Formula & Space group & Case & experiment & Functional & Remark & Result \\
\hline
hexagonal CoCu(11-20) surface & No. 187 & 6.1 Å thin film & - & PW91 & doubtful & spin polarization near the Fermi level -73.67 % \\
rutile chromium dioxide(001) surface & No. 136 & 7.2 Å thin film & - & DFT (PBEsol) & doubtful: the average over energy may be far from the value at the Fermi level itself, and can even change the other way & spin polarization near the Fermi level 86.49 % \\
cubic CrAu3(111) surface & No. 221 & 7.0 Å thin film & - & r2SCAN meta-GGA & - & spin polarization near the Fermi level 30.69 %; largest local magnetic moment (spin contribution) 4.068 Bohr magnetons \\
RuFe2Pd & P4/mmm & (110) surface, 6.3 Å film & - & DFT (PBEsol) & not the ground state & spin polarization near the Fermi level -7.45 %; largest local magnetic moment (spin contribution) 3.055 Bohr magnetons \\
awaruite (Ni3Fe) & - & - & ordered moment 2.75 μB (for Fe, neutron diffraction) & DFT-LDA & - & spin polarization near the Fermi level -59.03 %; largest local magnetic moment (spin contribution) 2.749 Bohr magnetons \\
orthorhombic NiGaS2Br2 & No. 25 & free-standing 2D crystal, 1L & - & r2SCAN meta-GGA & - & spin polarization near the Fermi level 62.07 % \\
hexagonal CoAl (cobalt aluminide) & No. 187 & (11-20) face, 6.8 Å thin film & - & DFT (PBEsol) & doubtful & spin polarization near the Fermi level -31.64 % \\
tetragonal Fe7Co & No. 139 & (001) biaxial strain, ε∥ = -2.4% & - & DFT (PBEsol) & - & spin polarization near the Fermi level 18.55 %; largest local magnetic moment (spin contribution) 2.407 Bohr magnetons \\